Computed values

According to r²SCAN, Zr2CrAg (space group P4mm) has a cell volume per atom of 19.0 A^3/atom.
According to r²SCAN, Co4 Ge5 (space group C2/m, no. 12) has a cell volume per atom of 13.8 A^3/atom.
According to r²SCAN, Cu2 Ir1 O5 (space group P$\bar{3}$m1, no. 164) has a cell volume per atom of 10.9 A^3/atom.
According to r²SCAN+rVV10, Bi2 Ga1 Zr5 (space group Pnma, no. 62) has a cell volume per atom of 22.4 A^3/atom.
At the r²SCAN level, F15 H2 K4 N1 O1 Ti2 (space group P1, no. 1) shows a cell volume per atom of 14.2 A^3/atom.
According to HSE, Ba4 Lu2 O10 (space group P$\bar{1}$, no. 2) has a cell volume per atom of 17.0 A^3/atom.
At the r²SCANh level, Ga1 O8 Ta1 Ti2 (space group P2/m, no. 10) shows a cell volume per atom of 10.6 A^3/atom.
At the r²SCAN level, Cu1 Si1 Zr2 (space group Pnma, no. 62) shows a cell volume per atom of 17.6 A^3/atom.
According to r²SCAN, Cu4 Mg1 O3 (space group C2/c, no. 15) has a cell volume per atom of 12.2 A^3/atom.
At the r²SCAN+rVV10 level, Se5 V1 (space group C222$_1$, no. 20) shows a cell volume per atom of 25.1 A^3/atom.
At the r²SCAN level, La1 Mn2 N2 (space group P$\bar{3}$m1, no. 164) shows a cell volume per atom of 13.6 A^3/atom.
According to r²SCAN, B2 Mg1 O6 Zr1 (space group C2/c, no. 15) has a cell volume per atom of 9.0 A^3/atom.
At the r²SCAN+rVV10 level, Co1 Ni1 S4 Sn1 (space group P4$_1$22, no. 91) shows a cell volume per atom of 18.3 A^3/atom.
According to r²SCAN, Y3PdH5 (space group Pmmm) has a cell volume per atom of 12.8 A^3/atom.
At the r²SCAN level, Al1 Mn1 Ta1 (space group Cmcm, no. 63) shows a cell volume per atom of 14.9 A^3/atom.
At the r²SCAN+rVV10 level, CPN3 (space group Cmcm) shows a cell volume per atom of 11.3 A^3/atom.
According to r²SCAN+rVV10, Bi2 Ge1 Mg1 (space group P2/m, no. 10) has a cell volume per atom of 28.2 A^3/atom.
According to r²SCAN+U, Cr1 O3 V1 (space group Ibca, no. 73) has a cell volume per atom of 10.2 A^3/atom.
At the r²SCAN+U level, O7 V2 W1 (space group Cm, no. 8) shows a cell volume per atom of 12.4 A^3/atom.
According to r²SCAN, O2 Sr1 Y1 (space group P2$_1$/m, no. 11) has a cell volume per atom of 18.7 A^3/atom.
According to r²SCAN, CaSc2O4 (space group C2/m) has a cell volume per atom of 12.1 A^3/atom. In experiments on CaSc2O4 (Pnma), the volume is 11.80 Å³/atom (diffraction).
At the r²SCAN level, Cu1 H1 K2 Mn2 S4 (space group Pmc2$_1$, no. 26) shows a cell volume per atom of 21.3 A^3/atom.
At the r²SCAN level, La1 Nb1 O3 (space group Pbca, no. 61) shows a cell volume per atom of 14.2 A^3/atom.
According to r²SCAN+rVV10, As1 Nb1 S5 (space group C2/c, no. 15) has a cell volume per atom of 24.6 A^3/atom.